Computed values

HISS+SOC gives BaSbO3 (R-3) a theoretical E_gap of 2.18 eV. When BaSbO3 (breathing-distorted cubic perovskite, Fm-3m) is measured, the smallest direct gap is 2.54 eV (powder, 300 K, diffuse reflectance spectroscopy).

r2SCAN gives Ru2ZrN (Cmmm) a density of electronic states g(E) within roughly 0.2 eV on either side of the Fermi level of 0.632 states/eV per atom.

mBJ predicts that Ag2Se2SnTe (Cmc21) has an electron band mass of 0.12 m0.

PET-OMat-S (machine-learned potential) predicts that BePb3STe3 (R3m) has a heat of formation of -0.32 eV/atom.

PBEsol predicts that As2BaMnOTi (Pmmm) has a volume per atom of 18.6 Å^3/atom.

LDA gives AgMgY4 (P4/mmm) a volume per atom of 25.9 Å^3/atom.

PET-OMat-S (machine-learned potential) predicts that geikielite (MgTiO3) (R-3) has a Tr(κL)/3 at 300 K of 8.760 W/m·K, a lattice thermal conductivity perpendicular to the c axis at 300 K of 9.071 W/m·K, a lattice thermal conductivity κL along c at 300 K of 8.137 W/m·K and a directionally averaged lattice thermal conductivity at 300 K without isotope scattering of 8.837 W/m·K. In the lab, MgTiO3 (R-3) shows a thermal conductivity of 6.7 W/(m K) (ceramic, 298 K, 1.7% porosity) and a thermal conductivity of 7.53 W/(m K) (commercial dielectric ceramic grade).

vdW-DF2 predicts that ZrMoSe4 (Pmmn) has a density of electronic states g(E) within roughly 0.4 eV on either side of the Fermi level of 0.613 states/eV per atom.

PBEsol predicts that CuGaMg2Sr (I4mm) (lattice parameters set to SrMg2AuGa values) has a density of electronic states g(E) within roughly 0.2 eV on either side of the Fermi level of 0.654 states/eV per atom, an isotropically averaged Drude plasma energy of 5.723 eV, an intraband plasma energy for polarisation parallel to the basal plane of 5.591 eV, a c-axis unscreened plasma energy of 5.979 eV, a bulk resistivity × MFP, directional mean of 10.85 10⁻¹⁶ Ω m² and a resistivity–mean free path product in the basal plane of 10.54 10⁻¹⁶ Ω m².

PBEsol gives Na4Ni5Pd (Cm) a mass per unit volume of 4.722 g cm⁻³, a mean NN distance of 2.537 angstrom, a unit-cell parameter a of 6.182 angstrom, a unit cell dimension b of 9.171 angstrom, a unit-cell parameter c of 6.183 angstrom and a lattice parameter β (conventional cell) of 99.30 °.

PBEsol predicts that α-PbO2-type GeO2 (Pbcn) (+4.5% shear strain between [010] and [100]) has a static εr of 14.6. As measured, unstrained GeO2 (P42/mnm) has a static permittivity of 14.5 (single crystal, in the basal plane, infrared reflectance).

HSE06 gives N2ScZr (P4/mmm) (uniaxial [110] strain of -1.5%) a lowest zone-center optical phonon frequency (negative if imaginary) of 246.8 cm-1.

rev-vdW-DF2 predicts that BaN2Sn2 (R-3m) has a heat of formation of -0.22 eV/atom.

r2SCAN gives N3ScZr2 (P-3m1) a resistivity ρ at 300 K of 17.3 micro-ohm cm.

vdW-DF gives HfTaNbC3 (P3m1) (+2.4% biaxial strain in the (11-20) plane) a density of electronic states g(E) within roughly 0.2 eV on either side of the Fermi level of 0.302 states/eV per atom.

HISS gives Ga7P2As3Sb2 (R3m) a theoretical E_gap of 0.72 eV.

PBEsol predicts that Ag2FeS4Sn (Fmm2) has a volume per atom of 21.8 Å^3/atom. Experimentally, Ag2FeS4Sn (I-42m) has a volume of 22.57 Å³/atom (diffraction).

PET-OMAD-S (machine-learned potential) gives Cu2Ga2ScY (P-3m1) (at 3 GPa) (remark: without LO-TO splitting) a highest optical phonon frequency at Γ of 247 cm-1.

HSE03+SOC predicts that AlAuTiZn (F-43m) has a lowest zone-center optical phonon frequency (negative if imaginary) of 99.99 cm-1.

PBEsol+D3(BJ) gives BeCd2S4Zn (P-42m) a bulk modulus K of 78 GPa.

r2SCAN gives HfNiSi4 (C2/m) a volume per atom of 15.4 Å^3/atom.

GFN1-xTB (tight binding) gives As6Ga5In (P3m1) a bulk modulus K of 59 GPa.

N12 gives O5Sc2SeSr3 (P4/mmm) (lattice parameters set to Sr3Sc2O5Te values) (remark: without LO-TO splitting) a highest optical phonon frequency at Γ of 709 cm-1.

PBEsol predicts that Ca2CdP2 (P3m1) has a volume per atom of 23.4 Å^3/atom. Experiment gives Ca2CdP2 (Cmc21) a volume of 23.95 Å³/atom (296 K, diffraction).

PBEsol predicts that CuHfNiRh (Pmmm) (-0.8% (001) biaxial strain) has a volume per atom of 13.5 Å^3/atom.

PBEsol gives CsMg2Cd2As3 (P4mm) (remark: doubtful) a static εr of 18.8.

PBEsol predicts that GeK6PbSe6 (Cm) has a ⟨ε∞⟩ of 5.196 and a polarization-averaged long-wavelength refractive index of 2.279.

MACE-MPA-0 (machine-learned potential) predicts that AuInN2Zr4 (P-6m2) has a Hill shear modulus of 61.60 GPa, a Young's modulus (Voigt–Reuss–Hill average) of 162.3 GPa, a second-order elastic constant C11 of 228.7 GPa, a second-order elastic constant C12 of 97.47 GPa, a second-order elastic constant C13 of 112.8 GPa and a second-order elastic constant C33 of 228.8 GPa.

LDA gives Y2TeSeF2 (C2/m) (+1% biaxial strain in the (010) plane, other dimensions held) a theoretical E_gap of 0.73 eV.

PBEsol predicts that O8Si3Ti (P2/m) has a volume per atom of 8.5 Å^3/atom.

HSE06 predicts that Al2Mo (P2/m) has a density of electronic states g(E) within roughly 0.2 eV on either side of the Fermi level of 0.549 states/eV per atom.

SevenNet-l3i5 (machine-learned potential) predicts that SrMgAgSn2 (I-4m2) (+1.5% uniaxial strain along [001]) has an E_strain of 0.712 meV/atom and an axial stress under uniaxial loading (tensile positive) of 0.543 GPa.